According to hybrid DFT (HSE06), a neutral vacant cesium site in CaCs₂Se₂ (C2/c) (30-atom cell) (remark: doubtful) has a net spin magnetic moment per cell of 0.500 μ_B and a maximum local spin moment of 0.177 μ_B.

Measurements on SnO (P4/nmm) find an optical gap of 4.2 eV (nanostructure, 1 layer, electron energy-loss onset). According to r2SCAN+rVV10, a sheet of tin(II) oxide (Pca2₁) (1 layer) has a theoretical energy gap of 3.01 eV.

According to DFT-PBEsol, substitutional silicon on the germanium site (site 1 of 2) in Co₂Ge₂U (Cmmm) (1 in 12) has an electronic DOS in a window of about ±0.4 eV centered on the Fermi energy of 1.629 states/eV per atom, a DOS spin polarization near E_F of 9.66 %, a net spin magnetic moment per cell of 8.06 μ_B and a maximum local spin moment of 1.441 μ_B.

According to rev-vdW-DF2, a neutral vacant zirconium site (site 1 of 3) in HfN₅NbZr₃ (R3m) (30-atom cell) has an electronic DOS in a window of about ±0.4 eV centered on the Fermi energy of 0.325 states/eV per atom.

According to DD-RSH-CAM, Sr2AuO2Cl (R-3m) has a theoretical energy gap of 5.47 eV.

According to DFT-PBEsol, neutral interstitial silicon in HfSSi (P4/nmm) (24-atom cell, from the pure elements) (remark: doubtful) has a ΔE_f of 5.24 eV.

At the hybrid DFT (HSE06) level, a neutral Mn interstitial in Na2MnSiO4 (Pc) (32-atom cell, from the pure elements) (remark: doubtful: it includes the strain energy of another functional's geometry) shows a ΔE_f of 4.86 eV.

At the HSE12 level, HfLi₂Na₂O₄ (P1̄) shows a strong optical absorption onset E_onset at 10 μm⁻¹ of 6.093 eV, a reflectance at 589 nm of 6.682 %, a n at 589 nm of 1.697, a k (589 nm) of 0.000, a n at 193 nm of 2.111 and a k (193 nm) of 0.274.

According to EAM (force field), Au₂CoNi₃Pd (Imm2) has a mixing energy relative to CoPd₃Ni₃ and CoAu₃Ni₃ in the Imm2 structure of -15.48 meV per atom.

According to DFT (LDA), the (100) surface of Cr₂MnO₈Ta (Cmmm) (9.5 Å film) (remark: not the ground state) has a work function of 5.64 eV.

According to DFT (r2SCAN), the (100) surface of AlCoLa (Pbcm) (11.1 Å film) has a work function of 2.22 eV.

According to r2SCAN+SOC, the (110) surface of RhRuTiZn (P4mm) (6.5 Å film) has a work function of 4.69 eV.